DFT results

When wurtzite MgTe (P63mc) (+2.4% biaxial strain in the (11-20) plane, other dimensions held) is calculated with GGA-PBE (remark: without LO-TO splitting), the highest optical phonon frequency at Γ is 241 cm-1. When Rb2ZrWCl6 (P-3m1) is calculated with GGA-PBEsol (remark: without LO-TO splitting), the highest optical phonon frequency at Γ is 289 cm-1. When L21 AlFe2Mn is calculated with GGA-PBEsol (remark: not the ground state; without LO-TO splitting), the highest optical phonon frequency at Γ is 386 cm-1. We ran r²SCAN on InGa2Al3Sb6 (indium gallium aluminum antimonide) (Pm, No. 6) (remark: without LO-TO splitting) and found that its highest optical phonon frequency at Γ is 325 cm-1. We ran GGA-PBE on GeSc2Te4 (I-4m2, No. 119) (remark: without LO-TO splitting) and found that its highest optical phonon frequency at Γ is 211 cm-1. We ran MACE-MPA-0+D3(BJ) (machine-learned potential) on HfSSe (P3m1) (-4.5% uniaxial strain along [0001]) (remark: without LO-TO splitting) and found that its highest optical phonon frequency at Γ is 311 cm-1. When a sheet of ZrSnS4 (-1% uniaxial strain in its plane, at right angles to a shortest lattice vector) is calculated with GGA-PBE (remark: without LO-TO splitting), the highest optical phonon frequency at Γ is 339 cm-1. When GaAlP2 (gallium aluminum phosphide) (R3m, No. 160) is calculated with PET-OMat-S (machine-learned potential) (remark: without LO-TO splitting), the highest optical phonon frequency at Γ is 441 cm-1. When Mg3ZnO4 (magnesium zinc oxide) (Cmmm, No. 65) (uniaxial strain ε = -0.8% along [010]) is calculated with GGA-PBEsol (remark: without LO-TO splitting), the highest optical phonon frequency at Γ is 554 cm-1. When PbSn3Ge4 (lead tin germanide) (Amm2, No. 38) is calculated with GFN1-xTB (tight binding) (remark: without LO-TO splitting), the highest optical phonon frequency at Γ is 219 cm-1. We ran GGA-PBE on rock-salt lanthanum monotelluride (remark: without LO-TO splitting) and found that its highest optical phonon frequency at Γ is 146 cm-1. We ran r²SCAN+D3(BJ) on matlockite-type SrFCl (remark: without LO-TO splitting) and found that its highest optical phonon frequency at Γ is 319 cm-1. We ran SevenNet-0+D3(BJ) (machine-learned potential) on Li2PbGeTe4 (I-4) (remark: without LO-TO splitting) and found that its highest optical phonon frequency at Γ is 339 cm-1. We ran MACE-MPA-0 (machine-learned potential) on Rb4ZrSe4 (P-43m) (remark: without LO-TO splitting) and found that its highest optical phonon frequency at Γ is 253 cm-1. We ran GGA-PBEsol on In3PAsSb (P3m1) (remark: without LO-TO splitting) and found that its highest optical phonon frequency at Γ is 300 cm-1. When LiNbO3-type magnesium metasilicate is calculated with GGA-PBE (remark: without LO-TO splitting), the highest optical phonon frequency at Γ is 809 cm-1. Experiment gives MgSiO3 (R-3) a highest zone-centre phonon of 802 cm⁻¹ (powder, 293 K, Raman spectroscopy). When rock-salt lanthanum monosulfide (Fm-3m, No. 225) is calculated with WC (remark: without LO-TO splitting), the highest optical phonon frequency at Γ is 267 cm-1. We ran PBE+D3(BJ) on InGaS2 (indium gallium sulfide) (P63mc, No. 186) (remark: without LO-TO splitting) and found that its highest optical phonon frequency at Γ is 329 cm-1. When TaNiSi (tantalum nickel silicide) (F-43m, No. 216) is calculated with GGA-PBEsol (remark: without LO-TO splitting), the highest optical phonon frequency at Γ is 310 cm-1. When the Hf-Nb compound HfNb3 (P4/mmm, No. 123) is calculated with AM05 (remark: without LO-TO splitting), the highest optical phonon frequency at Γ is 205 cm-1. We ran MACE-MPA-0 (machine-learned potential) on AgGaOS (R3m) (remark: without LO-TO splitting) and found that its highest optical phonon frequency at Γ is 363 cm-1. We ran PBE+D4 on beta-mercury sulfide (remark: without LO-TO splitting) and found that its highest optical phonon frequency at Γ is 167 cm-1. As measured, HgS (F-43m) has a highest zone-centre phonon of 177 cm⁻¹ (film, optical spectra). We ran GGA-PBEsol on BN (F-43m) (at 3 GPa) (remark: without LO-TO splitting) and found that its highest optical phonon frequency at Γ is 1057 cm-1. In the lab, BN (zinc blende (cubic), F-43m) at ambient pressure shows a highest zone-centre phonon of 1056 cm⁻¹ (Raman scattering). We ran GGA-PBEsol on GaAl7P8 (Pm) (+2% uniaxial strain along [010]) (remark: without LO-TO splitting) and found that its highest optical phonon frequency at Γ is 429 cm-1.